DFT results

[rev-vdW-DF2] monoclinic Sn₂TiSe₆ (tin titanium selenide) [#12]: volume = 25.4 Å³ per atom
[PET-OMAD-S (machine-learned potential)] orthorhombic Hf₂RuN₃ (hafnium ruthenium nitride) [#71]: volume = 10.8 Å³ per atom
[PET-OMAD-S (machine-learned potential)] trigonal LiZrSe₂ (lithium zirconium selenide) [#164]: volume = 19.4 Å³ per atom
[MACE-MPA-0 (machine-learned potential)] rock-salt TiN [Fm-3m]: volume = 9.5 Å³ per atom; vs observed: volume = 9.49 Å³/atom (diffraction)
[r²SCAN] rhombohedral CsNaLiLaI₆ [#146]: volume = 43.7 Å³ per atom
[r²SCAN] tetragonal Mo₂Ru intermetallic [#123]: volume = 15.1 Å³ per atom
[optB88-vdW] 1T-SnSe2 [P-3m1]: volume = 26.8 Å³ per atom; vs observed: volume = 25.73 Å³/atom (diffraction)
[r²SCAN] beta-cristobalite SiO2 [I-42d]: volume = 15.0 Å³ per atom; vs observed: SiO2 (P3221): volume = 12.55 Å³/atom (diffraction)